Computed values

According to DFT-r2SCAN, hexagonal ZrAgZn (space group P-62m) (+1.2% shear strain between [0001] and [1-100]) has a mean distance to the nearest neighbour of 2.690 Å, a shortest distance from Ag to its first shell of neighbours of 2.611 Å and a longest distance from Ag to its first shell of neighbours of 2.932 Å. According to DFT-r2SCAN, orthorhombic manganese selenate (MnSeO4) (space group Cmcm) (-1.5% biaxial strain in the (001) plane) has a longest distance from O to its first shell of neighbours of 1.676 Å and a strain normal to the (001) plane of 1.726 %. According to rev-vdW-DF2, trigonal SnNb3Se6Te2 (space group P3m1) (at 4.5 GPa) has a volume of 22 Å³ per atom. According to PBEsol+DMFT, Fe4IrPd3 (space group P4/mmm) has a theoretical band gap of 0.0 eV. According to DFT-r2SCAN, CeLi2In (space group P4/mmm) has a lattice constant a of 3.028 Å, a lattice constant c of 9.178 Å, a density of 5.306 g/cm³, a mean distance to the nearest neighbour of 2.912 Å, a shortest distance from In to its first shell of neighbours of 2.874 Å and a longest distance from In to its first shell of neighbours of 3.028 Å. According to DFT-r2SCAN, monoclinic ordered Ba0.5Sr0.5NiRh2In4 (space group P2/m) has a formation energy of -0.4 eV per atom. At the rMS-RPBEl level, TiWPt2Al4 (space group Pmm2) (-3% biaxial strain in the (001) plane) shows a theoretical band gap of 0.0 eV. Measurements on DyRu2Si2 (I4/mmm) find a volume of 16.04 Å³/atom (diffraction). According to MS-PBEl, tetragonal DyRu2Si2 (space group I4/mmm) has a volume of 17 Å³ per atom. At the DFT-r2SCAN level, MgTi3Ru4 (space group R-3m) shows an elastic constant C33 of 297.4 GPa, an elastic constant C44 of 101.4 GPa, a Poisson's ratio (Hill average) of 0.308, a longitudinal speed of sound in a polycrystal of 6.256 km/s, a transverse speed of sound in a polycrystal of 3.294 km/s and an elastic Debye temperature of 450.6 K. At the PBEsol+SOC level, hexagonal Lu3O8 (space group P-62m) shows a density of states within about 0.4 eV of the Fermi level of 0.991 states/eV per atom. Experiment gives C6H12N2O8 (P-1) a volume of 8.99 Å³/atom (120 K, diffraction). At the rVV10 level, C6H12N2O8 (space group P-1) shows a volume of 9 Å³ per atom. At the DFT (LDA) level, triclinic C12H12N2O2 (space group P-1) (at 3 GPa) (remark: doubtful) shows a hole mass (harmonic mean over directions) of 2.278 m_e.